Calculations on the tetragonal Nb4CoSi (112) surface [P4/mcc, No. 124] (non-spin-polarized) with DFT-r2SCAN yield a specific surface energy of 2.60 J/m². With r²SCAN+rVV10, we obtain for the (10-1) surface of Zn5In2Te8 [P2] a specific surface energy of 0.48 J/m². With DFT-r2SCAN, we obtain for hexagonal NaSrPO4 [P61, No. 169] a modulus of elasticity in shear of 33 GPa and a modulus of elasticity of 83 GPa. With DFT-r2SCAN, we obtain for the cubic Ag3(SeO4)F (210) surface [P-43m, No. 215] (remark: may be polar) a specific surface energy of 0.46 J/m². Calculations on orthorhombic Hf3GeN [Cmcm, No. 63] with DFT-r2SCAN yield an incompressibility of 181 GPa. Calculations on CaSb4Te7 [P-3m1] with derived from diffusion Monte Carlo on cohesion (with LDA's fixed nodes) and from the RPA on formation and cohesion (on r²SCAN's orbitals) yield a RPA underestimation of the cohesive energy of 0.15 eV/atom. Calculations on the cubic Co2GaAl (210) surface [Fm-3m, No. 225] with DFT-r2SCAN yield a specific surface energy of 2.28 J/m². With DFT-r2SCAN, we obtain for orthorhombic Cd2ZnTe2Se [Cmc21, No. 36] an incompressibility of 47 GPa. Calculations on orthorhombic La2Te2S [Cmc21, No. 36] with the Wannier-Mott model (on r²SCAN's masses and permittivity) (remark: by the Wannier-Mott model) yield a calculated exciton binding energy Eb accounted for in the optical band gap of 0.10 eV. With DFT-PBEsol, we obtain for La3Ni2Ge2 [Pbcm] a calculated energy band gap of 0.00 eV. Calculations on tetragonal CaCo2Ge2 [I4/mmm, No. 139] with DFT-r2SCAN yield a mean atomic volume of 16.4 Å^3/atom. Calculations on orthorhombic Na2Mo2O7 [Cmce, No. 64] with DFT-HSE06 yield a calculated minimum vertical gap between the valence and conduction bands of 4.58 eV. Calculations on rhombohedral Ti4GaC2 [R-3m, No. 166] (double counting: fixed, bands: pbesol, kelvin: 600) with PBEsol+DMFT at 600 K with a fixed double counting yield a smaller of the magnetic-ion shares of the valence and conduction band edge states in DMFT, taken as 0 when no gap exists or a wide band sets it of 0.00 %. Calculations on orthorhombic MgV2O5 [Cmcm, No. 63] (gap: own, wavelength: 589, thickness: 500) with r²SCAN+U yield a calculated offset of the absorption edge above Eg of 0.17 eV, a calculated Kane parameter Ep for the transition across the lowest direct bandgap of 0.00 eV, a refractive index at a wavelength of 589 nm of 2.14 and a birefringence Δn at 589 nm of 0.245. Calculations on tetragonal CaSnSe2 [I41/amd, No. 141] with r²SCAN+rVV10 yield a net spin moment of 0.00 μ_B/atom. With DFT-r2SCAN, we obtain for the rhombohedral Ag6SbF12 (21-31) surface [R-3, No. 148] a work function φ of 6.48 eV. With DFT-r2SCAN, we obtain for cubic ErPdCu4 [F-43m, No. 216] a mean atomic volume of 14.1 Å^3/atom. Calculations on perovskite RbMnF3 [Pm-3m, No. 221] with r²SCAN+U yield a mean atomic volume of 15.3 Å^3/atom. Calculations on Sr3Cr2O7 [I4/mmm] (transition: Néel) with HSE06 fit to orders yield a mean-field Néel temperature T_N from HSE06 energy mapping of 173 K, a θCW (HSE06, fit to magnetic configurations) of -174 K, a width of the magnon spectrum from mapping HSE06 energies of magnetic orders onto a spin model of 50 meV and a HSE06 magnon velocity vm by the energy-mapping method of 17.5 km/s. Calculations on orthorhombic CaNiGe2 [Cmcm, No. 63] with DFT-r2SCAN yield a calculated energy band gap of 0.00 eV. With r²SCAN+U+rVV10, we obtain for CoPO4 [Cc] a maximum local moment m_max of 2.89 Bohr magnetons, a μ_0M_s of 0.00 T and a ferromagnetic stabilization energy relative to the lowest competing magnetic order of -15 meV per magnetic atom. In the lab, CoPO4 (Pnma) shows an ordered moment of 3.1 μB (for Co, neutron powder diffraction). With DFT-r2SCAN, we obtain for NiPdSi2 [Pmc21] a density of 6.90 g/cm³, a formation energy with respect to competing phases of 29 meV/atom, an E_coh per atom of 5.00 eV/atom and a total density of states (TDOS) at EF of 0.25 per eV per atom. Calculations on BeSO4 [I-4] with diffusion Monte Carlo on cohesion (with LDA's fixed nodes) yield an atomisation energy per atom calculated with diffusion QMC of 4.87 eV/atom. Calculations on GdAuTe2 [P-421m] with DFT-r2SCAN yield an E_f of -1.00 eV/atom.